Simulation summary

When unstrained FeAl (Pm-3m) is measured, the ordered moment is 0 μB (for Fe). With WC, we obtain for FeAl [Imma] (+1% biaxial strain in the (001) plane) a density of states within about 0.2 eV of the Fermi level of 0.778 states/eV per atom, a mean Fermi velocity of 2.987 10⁵ m/s, a spin polarisation near the Fermi level of -47.80 % and a largest spin moment on one atom of 1.966 μB.
Calculations on Zr₂Co₂NiIr [C2/m] with MGGAC yield a density of states within about 0.2 eV of the Fermi level of 1.156 states/eV per atom.
With HSE12s, we obtain for La₃N₂S [P3̄m1] a density of states within about 0.2 eV of the Fermi level of 0.203 states/eV per atom.
Calculations on AgAlTe₂ [Pmn2₁] (+1.6% biaxial strain in the (100) plane, other dimensions held) with rev-vdW-DF2 yield a density of states within about 0.2 eV of the Fermi level of 0.037 states/eV per atom, an energy relative to the unstrained cell of 4.559 meV/atom and a mean in-plane stress, positive in tension of 1.383 GPa.
Calculations on LaCaSi₄ [P3̄m1] (on the lattice of SrCaSi4) with DFT-r2SCAN yield a density of states within about 0.2 eV of the Fermi level of 0.331 states/eV per atom, a Drude plasma energy (mean over directions) of 4.035 eV, a Drude plasma energy (in the basal plane) of 4.528 eV, a Drude plasma energy (along c) of 2.796 eV, a resistivity times mean free path, ρλ (mean over directions) of 20.59 10⁻¹⁶ Ω m² and a resistivity times mean free path, ρλ (in the basal plane) of 16.60 10⁻¹⁶ Ω m².
Calculations on ZrCuGe [P63/mmc] with WC yield a density of states within about 0.2 eV of the Fermi level of 0.409 states/eV per atom.
With DFT-PBEsol, we obtain for V3Mo2Ru [P4/mmm] a density of states within about 0.2 eV of the Fermi level of 0.699 states/eV per atom, a shear modulus (Hill average) of 91.08 GPa, a Young's modulus (Hill average) of 244.1 GPa, an elastic constant C11 of 439.3 GPa, an elastic constant C12 of 167.7 GPa and an elastic constant C13 of 158.9 GPa.
With DFT-r2SCAN, we obtain for ScTiPd4Al2 [P4/mmm] a density of states within about 0.2 eV of the Fermi level of 0.542 states/eV per atom.
With r2SCAN+rVV10, we obtain for Sn₂Si₃ [Cm] (on the lattice of Ge2Si3) a density of states within about 0.2 eV of the Fermi level of 0.070 states/eV per atom.
With DFT-HSE06, we obtain for PtPd [P6₃/mmc] a density of states within about 0.2 eV of the Fermi level of 1.198 states/eV per atom and a mean Fermi velocity of 4.154 10⁵ m/s.
Calculations on ZrSnS₂Te₂ [P3m1] (+1.5% uniaxial strain along [11-20]) with r2SCAN+D3(BJ) yield a density of states within about 0.2 eV of the Fermi level of 0.147 states/eV per atom, an energy relative to the unstrained cell of 1.320 meV/atom and a uniaxial stress, positive in tension of 1.067 GPa.
With DFT (LDA), we obtain for Hf₄PtPd [P4/mmm] a density of states within about 0.2 eV of the Fermi level of 0.586 states/eV per atom.
With DFT-PBEsol, we obtain for Y₂Fe₂Ga [Immm] (on the lattice of Y2Ru2Ga) a density of states within about 0.2 eV of the Fermi level of 1.063 states/eV per atom, a spin polarisation near the Fermi level of -24.72 % and a largest spin moment on one atom of 1.310 μB.
Calculations on Mg₂La₂Au₂Si₃Ge [C2] with vdW-DF2 yield a density of states within about 0.2 eV of the Fermi level of 0.503 states/eV per atom.
With DFT-HSE06, we obtain for Ni₃In₂Se₂ shandite (-2.25% biaxial strain in the (11-20) plane) a density of states within about 0.2 eV of the Fermi level of 0.255 states/eV per atom, an energy relative to the unstrained cell of 8.128 meV/atom and a mean in-plane stress, positive in tension of -3.397 GPa.
With WC, we obtain for NbMoN [P4/nmm] (+1% biaxial strain in the (001) plane) a density of states within about 0.2 eV of the Fermi level of 0.323 states/eV per atom.